With DFT (PBEsol), we obtain for Mo substituting for Cr in C40 CrSi2 (space group P6222) (1 in 9) a substitution energy of -0.1 eV.
Calculations on an Al2 Sn4 Sr3(010) slab (space group C2/m, no. 12) (6.8 Å thick film) with v2-sregTM yield an average DOS within approximately ±0.2 eV of the Fermi level of 0.406 states/eV per atom.
With DFT-LDA, we obtain for a neutral Te interstitial in Cd5Se4Te (space group I-4) (30-atom cell, from the pure elements) (remark: doubtful: it includes the strain energy of another functional's geometry) a defect formation enthalpy ΔH<sub>f</sub> of 1.5 eV.
With DFT (PBEsol), we obtain for Pb substituting for Au in δ-AuSn (space group P63/mmc) (1 in 16) an average DOS within approximately ±0.4 eV of the Fermi level of 0.368 states/eV per atom.
Calculations on neutral N<sub>i</sub> in Bi1 Se5 Y6 (space group C2/m, no. 12) (36-site supercell) with HSE06 hybrid DFT yield an average DOS within approximately ±0.4 eV of the Fermi level of 0.347 states/eV per atom.
Calculations on a Br6 Cs2 Np1(111) slab (space group Fm-3m, no. 225) (12.7 Å thick film) with DFT (PBEsol) yield a γ<sub>surf</sub> of 0.1 J m-2.
With SevenNet-l3i5 (machine-learned potential), we obtain for Ho1 Mn2 Si2 (space group I4/mmm, no. 139) an E<sub>f</sub> of -0.7 eV atom⁻¹.
With HSE06 hybrid DFT, we obtain for Sb substituting for Te (site 3 of 6) in Mg2BeCd3Te6 (space group P3m1) (4.17% Sb) a computed gap between the highest occupied and lowest unoccupied levels of 0.000 eV.
Calculations on the (100) surface of CaSn4Se6 (space group Cmm2) (8.7 Å film) with r2SCAN meta-GGA (remark: doubtful: it includes the strain energy of another functional's geometry) yield a γ<sub>surf</sub> of 0.2 J m-2.
Calculations on a neutral P vacancy in Ba2HgPSb (space group P-1) (30-atom cell) with r2SCAN+D4 yield a computed largest energy gap near the Fermi level of 0.610 eV and a computed gap between the highest occupied and lowest unoccupied levels of 0.000 eV.
With DFT (PBEsol), we obtain for neutral V<sub>Fe</sub> (14-fold site) in Fe4 Ga1 Ti3 (space group P4/mmm, no. 123) (vs. pure elements, 32 atoms/cell) (remark: doubtful: a label or description may not fit the structure that was computed) a defect formation enthalpy ΔH<sub>f</sub> of 2.4 eV.
Calculations on a B2 Ba2 Co1 O6(010) slab (space group C2/m, no. 12) (7.9 Å thick film) with HISS (remark: not the ground state) yield a CBM depth below vacuum of 1.5 eV.
Calculations on an Au1 S2 Tl1(100) slab (space group P4/mbm, no. 127) (3.7 Å thick film) with DFT (PBEsol) yield a CBM depth below vacuum of 4.8 eV.
Calculations on I<sub>Se</sub> in a sheet of Bi2 S2 Se1 (1 in every 7 substituted) with rMS-RPBEl yield a work function Φ of 4.6 eV.
With DFT (PBEsol), we obtain for Al2 In1 P3 (space group C2/m, no. 12) an atomic volume of 22 Å³/atom.
Calculations on a neutral S vacancy (site 2 of 5) in CdZn4S5 (space group Cm) (30-atom cell) with DD-RSH-CAM yield a computed largest energy gap near the Fermi level of 3.146 eV and a computed gap between the highest occupied and lowest unoccupied levels of 3.146 eV. In experiments on CdZn4S5 (alloy, F-43m), the band gap is 3.25 eV (film, 190 nm, optical absorption).
Calculations on the (100) surface of IrGe (space group Pnma) (5.6 Å film) with HSE06 hybrid DFT (remark: doubtful: it includes the strain energy of another functional's geometry) yield a γ<sub>surf</sub> of 2.4 J m-2.
Calculations on Bi<sub>Ca</sub> in orthorhombic calcium titanium trioxide (x_Bi = 25%) with DFT (PBEsol) (remark: doubtful) yield a total spin moment per cell of 0.149 Bohr magnetons and a largest local magnetic moment (spin contribution) of 0.029 Bohr magnetons.
With HSE12s+SOC, we obtain for the (010) surface of Cu2HgSiS3Se (space group Cm) (11.6 Å film) a computed band gap of 2.0 eV.
Calculations on Li<sub>Zn</sub> (next to 1 Ge and 4 Zn) in Ge3 Sr2 Zn5 (space group Cmm2, no. 35) (1 in every 15 substituted) with r2SCAN meta-GGA yield an average DOS within approximately ±0.4 eV of the Fermi level of 0.242 states/eV per atom.
Calculations on AlGa3S2Se4 (space group P1) with DFT (PBEsol) (remark: doubtful: it relaxed to a cell whose proportions differ from the given one's by over 8%) yield a m<sub>h</sub>* (harmonic average over directions) of 1.040 m₀, a polycrystalline shear modulus in the Voigt-Reuss-Hill approximation of 20.89 GPa, an isotropic Young's modulus in the Voigt–Reuss–Hill (VRH) scheme of 51.56 GPa, a max. Γ phonon freq. (computed cell) of 470.8 1/cm, an E<sub>mix</sub> (ref. Ga<sub>2</sub>SSe<sub>2</sub> and Al<sub>2</sub>SSe<sub>2</sub>, both Imm2) of 1.733 meV atom⁻¹ and a Poisson's ratio (Voigt–Reuss–Hill average) of 0.234.
With rev-vdW-DF2, we obtain for a Ti4 W1(010) slab (space group P2<sub>1</sub>/m, no. 11) (9.1 Å thick film) (remark: doubtful: it includes the strain energy of another functional's geometry) a γ<sub>surf</sub> of 2.2 J m-2.
With DFT (PBEsol), we obtain for an Al12 Re1(001) slab (space group Im-3, no. 204) (11.2 Å thick film) a work function Φ of 4.0 eV.
Calculations on Pd<sub>Al</sub> in Al1 N3 Ti4 (space group P6<sub>3</sub>/mmc, no. 194) (x_Pd = 12.5%) with r2SCAN meta-GGA yield a unit-cell edge length a of 2.978 Å, a cell length c of 23.45 Å, a ⟨d⟩ from the doped site to its 12 NNs of 2.904 Å and a relative change in volume per atom of 0.011 %.